Computed values

alpha-germanium telluride (R3m, rhombohedral), -0.8% biaxial strain in the (10-10) plane by r2SCAN0 => calculated smallest valence-to-conduction band gap at the same k-point 1.623 eV
Hg3Cd3Se2S4 (Cm, monoclinic) by HISS => calculated smallest valence-to-conduction band gap at the same k-point 1.458 eV
TaAlSn2O6 (R-3, rhombohedral), on the lattice of Pb2AlTaO6 by DFT (r2SCAN) => calculated smallest valence-to-conduction band gap at the same k-point 2.280 eV
InAl4N5 (I-4m2) by hybrid DFT (HSE06) => calculated smallest valence-to-conduction band gap at the same k-point 3.487 eV, polycrystalline shear modulus in the Voigt-Reuss-Hill approximation 107.4 GPa, modulus of elasticity (Hill average) 272.6 GPa, single-crystal elastic constant C11 380.7 GPa, single-crystal elastic constant C12 54.53 GPa, single-crystal elastic constant C13 157.7 GPa; vs experimental value: Al0.8In0.2N (alloy, P63mc): band gap = 4.44 eV (film, in the basal plane, 300 K, spectroscopic ellipsometry)
ZnNa2SiSe2S2 (C2, monoclinic) by hybrid DFT (HSE06) (remark: doubtful: it relaxed to a cell whose proportions differ from the given one's by over 8%) => calculated smallest valence-to-conduction band gap at the same k-point 3.834 eV, directional harmonic mean hole mass ⟨1/mh*⟩⁻¹ 0.658 mₑ, polycrystalline shear modulus in the Voigt-Reuss-Hill approximation 12.18 GPa, modulus of elasticity (Hill average) 32.48 GPa, Voigt-Reuss-Hill Poisson ratio ν_VRH 0.333, longitudinal acoustic velocity (polycrystalline average) 3.950 km/s
WMo3S6Te2 (P3m1), -1.2% biaxial strain in the (0001) plane by DFT-LDA => calculated smallest valence-to-conduction band gap at the same k-point 1.337 eV
SrBa2As2 (P-3m1, trigonal), +1.5% biaxial strain in the (0001) plane by DFT (PBEsol) => calculated smallest valence-to-conduction band gap at the same k-point 0.452 eV
La2GeMoO8 (I-4), +2.4% biaxial strain in the (001) plane by TASK => calculated smallest valence-to-conduction band gap at the same k-point 3.152 eV
ZnCu2Br4 (P-42m, tetragonal), at 1.5 GPa by PBEsol+D3(BJ)-ATM => calculated smallest valence-to-conduction band gap at the same k-point 1.221 eV
Ti3SrBa2O9 (P3m1, trigonal) by hybrid DFT (HSE06) => calculated smallest valence-to-conduction band gap at the same k-point 3.931 eV
Ga2Te5 (digallium pentatelluride) (I4/m, tetragonal), +1.2% shear strain between [001] and [110] by hybrid DFT (HSE06) => calculated smallest valence-to-conduction band gap at the same k-point 1.698 eV; vs experimental value: Ga2Te5 (I4/m): smallest direct gap = 1.36 eV (film, optical absorption corrected for scattering)
ZnHg3STe3 (R3m, rhombohedral), -1.2% biaxial strain in the (11-20) plane by hybrid DFT (HSE06) => calculated smallest valence-to-conduction band gap at the same k-point 0.495 eV, strain energy per atom 2.061 meV per atom, average of the two in-plane principal stresses (tension taken as positive) -0.867 GPa
Al2GaInSb4 (P-42m, tetragonal) by DFT-LDA => calculated smallest valence-to-conduction band gap at the same k-point 0.522 eV
MgHgCdS3 (Imm2), on the lattice of MgHgZnS3 by DFT (r2SCAN) => calculated smallest valence-to-conduction band gap at the same k-point 1.622 eV
ZnLa2BaSe5 (I4/mcm, tetragonal) by HISS => calculated smallest valence-to-conduction band gap at the same k-point 1.967 eV
YIn2Sc3N6 (Amm2, orthorhombic) by hybrid DFT (HSE06) => calculated smallest valence-to-conduction band gap at the same k-point 1.651 eV
orthorhombic vanadium pentoxide (Pmmn, orthorhombic), +2.25% shear strain between [010] and [100] by revM11 => calculated smallest valence-to-conduction band gap at the same k-point 9.565 eV; vs experimental value: unstrained V2O5 (Pmmn): smallest direct gap = 2.3 eV (powder, diffuse reflectance)
Cs3RbAu2As2 (Pm), on the lattice of Cs3RbAu2Sb2 by hybrid DFT (HSE06) => calculated smallest valence-to-conduction band gap at the same k-point 1.061 eV
CdTlFBr2 (P21/m, monoclinic) by DFT-LDA => calculated smallest valence-to-conduction band gap at the same k-point 2.963 eV
ScInN2 (Pmn21) by hybrid DFT (HSE06) => calculated smallest valence-to-conduction band gap at the same k-point 2.583 eV
HfMgN2 (R-3m, rhombohedral), on the lattice of MgTiN2 by DFT (PBEsol) => calculated smallest valence-to-conduction band gap at the same k-point 1.800 eV
ZnAg2GeS4 (I-42m, tetragonal) by HSE12s => calculated smallest valence-to-conduction band gap at the same k-point 1.905 eV, directional harmonic mean hole mass ⟨1/mh*⟩⁻¹ 0.474 mₑ; vs experimental value: band gap = 2.5 eV (tetragonal)
tetragonal YNbO4 (I41/a), +0.75% uniaxial strain along [001] by DD-RSH-CAM+SOC => calculated smallest valence-to-conduction band gap at the same k-point 6.987 eV; vs experimental value: unstrained YNbO4 (C2/c): optical gap = 4.3 eV (luminescence excitation spectrum)
GaCsTe2 (C2/c, monoclinic), on the lattice of CsGaSe2 by r2SCAN+D3(BJ) => calculated smallest valence-to-conduction band gap at the same k-point 1.563 eV
Ruddlesden–Popper Sr3Ti2O7 (I4/mmm) by DD-r2SCANH => calculated smallest valence-to-conduction band gap at the same k-point 4.233 eV
MgSnO3 (magnesium metastannate) (P21/m, monoclinic) by DD-RSH-CAM => calculated smallest valence-to-conduction band gap at the same k-point 5.213 eV
Mg2Se3O (P21), on the lattice of Mg2S3O by DFT-LDA => calculated smallest valence-to-conduction band gap at the same k-point 1.124 eV
GaBP2 (P-4m2), at 2 GPa by GW (G0W0 from r2SCAN) => calculated smallest valence-to-conduction band gap at the same k-point 1.579 eV
Sn2SSe3 (Pm) by DD-RSH-CAM+SOC => calculated smallest valence-to-conduction band gap at the same k-point 1.628 eV
InSc2N3 (C2/m, monoclinic) by r2SCAN+D3(BJ)-ATM => calculated smallest valence-to-conduction band gap at the same k-point 1.438 eV
ilmenite-type magnesium titanate, +3% biaxial strain in the (11-20) plane by HISS => calculated smallest valence-to-conduction band gap at the same k-point 5.926 eV; vs experimental value: unstrained MgTiO3 (R-3): band gap = 3.7 eV (298 K)
Bi2SiO5 (Cmc21), -1% uniaxial strain along [100] by hybrid DFT (HSE06) => calculated smallest valence-to-conduction band gap at the same k-point 3.962 eV